{"compound": "Cr₂SeTe", "space_group": "Amm2, orthorhombic", "method": "MACE-MPA-0 (machine-learned potential)", "incompressibility [GPa]": 52}
{"compound": "ZnSiO3", "space_group": "C2/m", "method": "rigid-ion Morse (force field)", "remark": "doubtful: it relaxed to a cell whose proportions differ from the given one's by over 8%; without LO-TO splitting", "top zone-centre optical mode [cm⁻¹]": 967}
{"compound": "TaNbSb2O10", "space_group": "Pm", "method": "DFT-PBEsol", "atomic volume [Å3/atom]": 13.7}
{"compound": "Ag₂CrF₆", "space_group": "P3̄m1, trigonal", "method": "PBE+U", "magnetic moment [Bohr magnetons per atom]": 0.22}
{"compound": "AlB₂N₃", "space_group": "C2/m, monoclinic", "method": "DFT (LDA)", "theoretical minimum direct band gap [eV]": 2.868}
{"compound": "NbReSi₄", "space_group": "C2/m, monoclinic", "system": "+0.8% biaxial strain in the (001) plane", "method": "DFT-PBE", "largest Nb–ligand distance in the first coordination shell [Å]": 2.670, "out-of-plane strain ε⊥ for the (001) orientation [%]": -0.432}
{"compound": "CoAu₂CuSn₄", "space_group": "P2/m, monoclinic", "system": "+1.5% uniaxial strain along [001], other dimensions held", "method": "SevenNet-l3i5 (machine-learned potential)", "strain energy [meV/atom]": 1.463, "uniaxial stress σ (positive in tension) [GPa]": 1.495}
{"compound": "CdSnSbCl", "space_group": "Amm2", "method": "DFT-PBE", "density of states within about 0.2 eV of the Fermi energy [states/eV per atom]": 0.294, "Fermi-surface average of vF [10⁵ m/s]": 7.458}
{"compound": "sodium hydroxide (NaOH)", "space_group": "Pbcm, orthorhombic", "method": "SevenNet-0 (machine-learned potential)", "Voigt–Reuss–Hill shear modulus [GPa]": 20.34, "aggregate Young's modulus Y (VRH) [GPa]": 51.94, "total energy with respect to the P21/m structure [meV/atom]": 14.40, "Poisson's ratio νH in the Hill approximation": 0.277, "longitudinal sound velocity vl (polycrystalline) [km s⁻¹]": 5.476, "transverse elastic wave velocity in the polycrystal [km s⁻¹]": 3.043}
{"compound": "RuNiAl2", "space_group": "P4/mmm", "method": "DFT-r2SCAN", "atomic volume [Å3/atom]": 12.6}
{"compound": "TaNb₃CN₃", "space_group": "Pmm2, orthorhombic", "system": "-1% uniaxial strain along [001]", "method": "DFT-PBEsol", "unit-cell parameter a [Å]": 2.856, "b-axis length [Å]": 2.970, "length of lattice vector c [Å]": 10.12, "mass per unit volume [g/cm³]": 9.939, "mean nearest-neighbour distance [Å]": 2.204, "shortest center-to-vertex distance in the N coordination polyhedron [Å]": 2.191}
{"compound": "tantalum pentoxide (Ta₂O₅)", "space_group": "Pmmn, orthorhombic", "method": "LAK", "electron effective mass m* [m_0]": 0.54}
{"compound": "Ba₂ZrTiO₆", "space_group": "Pmm2, orthorhombic", "method": "GLLB-SC", "remark": "doubtful", "hole effective mass (harmonic mean over directions) [m_0]": 1.478}
{"compound": "Mg7Al", "space_group": "P-6m2", "method": "DFT-PBE", "density of states within about 0.2 eV of the Fermi energy [states/eV per atom]": 0.413}
{"compound": "Ce2SrPbO6", "space_group": "R3", "system": "-1% biaxial strain in the (11-20) plane", "method": "DFT-PBEsol", "out-of-plane strain ε⊥ for the (112̄0) orientation [%]": 0.954}
{"compound": "Ga₃AlN₄", "space_group": "P4̄3m, cubic", "method": "DFT (LDA)", "remark": "doubtful: it includes the strain energy of another functional's geometry", "ΔHf [eV per atom]": -0.95}
{"compound": "hafnium titanate (HfTiO₄)", "space_group": "P2₁/c, monoclinic", "system": "+4.5% shear strain between [001] and [010]", "method": "DFT-PBE", "hole effective mass (harmonic mean over directions) [m_0]": 2.938, "strain energy [meV/atom]": 12.72, "stress in shear [GPa]": 7.710}
{"compound": "La2RuMnO6", "space_group": "Fm-3m", "method": "DFT-PBE", "magnetic moment [Bohr magnetons per atom]": 0.39}
{"compound": "SnPd₃", "space_group": "Pm3̄m, cubic", "system": "on the lattice of CoPd3", "method": "DFT-PBE", "Fermi-surface average of vF [10⁵ m/s]": 2.941}
{"compound": "TaVS₅", "space_group": "I4mm, tetragonal", "method": "SCAN", "theoretical band-gap energy [eV]": 0.00}
{"compound": "CaZn₂Sb₂", "space_group": "P3̄m1, trigonal", "system": "-1.5% biaxial strain in the (0001) plane", "method": "DFT-PBE", "atomic volume [Å3/atom]": 25.9, "experimental value": "unstrained CaZn2Sb2 (P-3m1): volume = 25.50 Å³/atom (diffraction)"}
{"compound": "In₃Al₂P₅", "space_group": "I4̄m2, tetragonal", "system": "+1% biaxial strain in the (001) plane", "method": "PET-OMat-S (machine-learned potential)", "strain energy [meV/atom]": 1.432, "mean in-plane stress σ∥ (positive = tensile) [GPa]": 0.936}
{"compound": "zinc metavanadate (ZnV₂O₆)", "space_group": "C2, monoclinic", "system": "+1.5% biaxial strain in the (001) plane", "method": "DFT-PBEsol", "b-axis length [Å]": 3.660, "length of lattice vector c [Å]": 6.678, "mean nearest-neighbour distance [Å]": 1.737, "shortest center-to-vertex distance in the Zn coordination polyhedron [Å]": 1.914}
{"compound": "HfSiC2", "space_group": "R3m", "method": "GLLB-SC", "hole effective mass (harmonic mean over directions) [m_0]": 1.177}